[SevenNet-0 (machine-learned potential)] Ca1 Cu2 La2 O6 in I4/mmm, no. 139 (remark: without LO-TO splitting): ω_max(Γ) = 599 cm^-1
[LDA] 2H-CuInO2 in P63/mmc, -1.2% biaxial strain in the (0001) plane: calculated band gap = 0.52 eV
[GGA-PBE] fluorite cadmium difluoride in Fm3̄m, no. 225: ε_s = 9.1; vs observed: static permittivity 8.33 (fluorite, 298 K)
[PET-OMAD-S (machine-learned potential)] CsCl-type TiRu, -2.4% biaxial strain in the (001) plane: softest optical mode frequency at q = 0 (negative if unstable) = 232.5 cm^-1
[GGA-PBE] Ga1 In1 S1 Se1, two-dimensional crystal, +1.2% uniaxial strain in its plane, at right angles to a shortest lattice vector (remark: doubtful): electron affinity (EA) = 4.75 eV
[GGA-PBE] Al4 Pd1 Zn1 in I422, no. 97, -1.2% biaxial strain in the (100) plane: volume = 16.1 Å^3/atom
[GGA-PBEsol] platinum(IV) selenide (PtSe₂), two-dimensional crystal (remark: without LO-TO splitting): ω_max(Γ) = 230 cm^-1
[GGA-PBE] Al3 Cu1 Ir1 in P3m1, no. 156, -3.6% biaxial strain in the (10-10) plane: D(E) averaged from about 0.2 eV below to about 0.2 eV above E_F = 0.210 states/eV per atom, E_strained − E_unstrained = 37.92 meV/atom, mean in-plane normal stress in the tension-positive convention = -11.03 GPa
[GGA-PBEsol] rock-salt zinc telluride in Fm3̄m, no. 225: volume = 22.7 Å^3/atom; vs observed: ZnTe (F-43m): volume 28.22 Å³/atom (diffraction)
[GGA-PBE] Al1 Bi1 O6 Sn2 in Fm3̄m, no. 225, at 6 GPa: calculated band gap = 0.00 eV
[PET-OMAD-S+D3(BJ) (machine-learned potential)] Zn5SSe2Te2 in Imm2: K_0 = 64 GPa
[GGA-PBEsol] Pb7 S2 Se5 in R3̄m, no. 166: heat of formation = -0.62 eV atom⁻¹